At the RPA@r2SCAN level, TiCrC2 (space group #160) shows a ΔEf of -0.41 eV/atom.

At the TM level, SiSe2 (space group #122) shows a ΔEf of -0.46 eV/atom. In the lab, SiSe2 (Ibam) shows a formation enthalpy of -180 kJ/mol (298 K, thermochemical tables).

According to r2SCAN+SOC, TaMoPt2Al4 (space group #47) has a ΔEf of -0.52 eV/atom.

According to PBEsol, K4PdPtH4 (space group #65) has a ΔEf of -0.26 eV/atom.

According to r²SCAN, IrAg3 (space group #221) has a ΔEf of 0.43 eV/atom.

According to MACE-MPA-0 (machine-learned potential), Cd2Hg2SSe3 (space group P3m1) has a ΔEf of -0.41 eV/atom.

At the r²SCAN level, TaAu2Al (space group #194) shows a ΔEf of -0.01 eV/atom.

At the r2SCAN+SOC level, K2AuBr4 (space group #123) shows a ΔEf of -1.32 eV/atom.

According to BLYP, K2MnCl4Br2 (space group #139) has a ΔEf of -1.65 eV/atom.

According to rVV10, Sr3La2O6 (space group #139) (remark: doubtful: it includes the strain energy of another functional's geometry) has a ΔEf of -2.98 eV/atom.

At the rSCAN level, InSbTeSSe (space group #6) (remark: doubtful: it includes the strain energy of another functional's geometry) shows a ΔEf of -0.25 eV/atom.

According to r²SCAN, GaAl2AsP2 (space group #8) has a ΔEf of -0.63 eV/atom.